Computed values

tetragonal HfO$_{2}$(1 0 0), 3.6 Å thick film by PBE → E$_{vac}$ − E$_{VBM}$ 6.19 eV
1T-SnSe2 (space group P-3m1), sheet, 2 layers by PBEsol+D3(BJ)+SOC → E$_{vac}$ − E$_{VBM}$ 5.92 eV
GaSe, sheet, under +2% of biaxial strain in its plane by PBEsol → E$_{vac}$ − E$_{VBM}$ 5.78 eV
InGaAlP$_{3}$ (indium gallium aluminum phosphide) (space group P3m1), (11-20) surface, 7.9 Å thick film by PBE+D3 → E$_{vac}$ − E$_{VBM}$ 5.48 eV
CdZnO2 (space group R3m), (11-20) surface, 10.1 Å film by PBE → E$_{vac}$ − E$_{VBM}$ 5.68 eV
SnSi$_{3}$ (tin silicide) (space group P3m1), (11-20) surface, hydrogen-terminated film, 8.1 Å thick by r2SCAN → E$_{vac}$ − E$_{VBM}$ 4.92 eV
GaAlN2 (space group Pmn21), (100) surface, 9.5 Å film by LDA → E$_{vac}$ − E$_{VBM}$ 6.16 eV
PbCdBr$_{4}$ (lead cadmium bromide) (space group P2/m), ultrathin sheet, 1 layer thick by rev-vdW-DF2 → E$_{vac}$ − E$_{VBM}$ 6.94 eV
NaHS (space group P21/m), (001) surface, 11.6 Å film by r²SCAN+D4 → E$_{vac}$ − E$_{VBM}$ 5.47 eV
SnGeF$_{4}$ (space group P2$_{1}$), ultrathin sheet, thickness of 2 layers by HSEsol → E$_{vac}$ − E$_{VBM}$ 7.17 eV
InAlPSb(11-20) (space group R3m), 4.3 Å thick film by PBEsol → E$_{vac}$ − E$_{VBM}$ 5.32 eV
cubic diamond (C), (1 1 0) surface, hydrogen-terminated film, 5.0 Å thick by HSE06@PBE → E$_{vac}$ − E$_{VBM}$ 4.10 eV
Al$_{2}$GaP$_{2}$As(11-20) (space group P3m1), 7.8 Å thick film by r2SCAN → E$_{vac}$ − E$_{VBM}$ 5.76 eV
alpha-GeSe, ultrathin sheet, 1 layer thick by r2SCAN → E$_{vac}$ − E$_{VBM}$ 4.58 eV; vs lab value: GeSe (orthorhombic (GeS-type, Pnma)): ionisation energy = 5.47 eV (photoemission)
BN (space group P-6m2), ultrathin sheet, thickness of 2 layers by PBE0@PBE (remark: doubtful) → E$_{vac}$ − E$_{VBM}$ 7.06 eV
ilmenite-type ZnSnO$_{3}$(0001) (space group R-3), 9.5 Å thick film by PBE → E$_{vac}$ − E$_{VBM}$ 6.87 eV
Ge$_{3}$H, ultrathin sheet by LDA → E$_{vac}$ − E$_{VBM}$ 4.54 eV
PbGeBr$_{2}$I$_{2}$ (space group P2/m), ultrathin sheet, 1 layer thick by HSE03 → E$_{vac}$ − E$_{VBM}$ 6.84 eV
chalcopyrite CuGaTe$_{2}$(1 1 0), 8.5 Å thick film by HSE03 → E$_{vac}$ − E$_{VBM}$ 5.20 eV
TiGe$_{2}$O$_{6}$(0 0 1) (space group C2), 5.8 Å thick film by LAK → E$_{vac}$ − E$_{VBM}$ 7.50 eV
SnSiO$_{4}$(0 1 0) (space group Cmmm), 12.8 Å thick film by HSE06@PBE → E$_{vac}$ − E$_{VBM}$ 8.57 eV
InGa3Se4 (space group Cm), sheet, 1 layer by LDA (remark: doubtful) → E$_{vac}$ − E$_{VBM}$ 6.10 eV
BiPO$_{4}$(0 0 1) (space group Cmcm), 7.2 Å thick film by r2SCAN → E$_{vac}$ − E$_{VBM}$ 7.44 eV
BiInSe3 (space group R3m), sheet, 2 layers by PBE0@PBE (remark: doubtful) → E$_{vac}$ − E$_{VBM}$ 5.85 eV